Computed values

DFT-HSE06 gives hexagonal Li3Sb a calculated minimum direct energy gap of 2.489 eV. Experiment gives Li3Sb (Fm-3m) a smallest direct gap of 3.1 eV (film, optical).
HSE06+D3(BJ) gives Sr2NH (R-3m) a calculated minimum direct energy gap of 2.781 eV.
GW (G0W0@PBEsol) predicts that InAlN2 (P3m1) has a calculated minimum direct energy gap of 1.859 eV. As measured, Al0.5In0.5N (alloy, wurtzite, P63mc) has an optical gap of 2.56 eV (film, sputtered on sapphire, degenerate n-type 10^20-10^21 cm-3, Burstein-Moss shifted).
PBE0@PBE gives sphalerite-type CdSe a calculated minimum direct energy gap of 2.078 eV. Experimentally, it has a band gap of 1.7 eV (sphalerite, 300 K, direct).
rSCAN predicts that B2NP (P-4m2) (+4.5% [001] uniaxial strain) has a calculated minimum direct energy gap of 0.816 eV.
PW91 gives the strontium bromide SrBr2 (Fm-3m) (at the lattice parameters of SrCl2) a calculated minimum direct energy gap of 4.287 eV.
HSE06@PBE gives CaCN2 (R-3m) (+3% [0001] uniaxial strain) a calculated minimum direct energy gap of 5.537 eV.
DFT-PBEsol gives KAuF4 (I4/mcm) (on the lattice of KBrF4) a calculated minimum direct energy gap of 2.372 eV.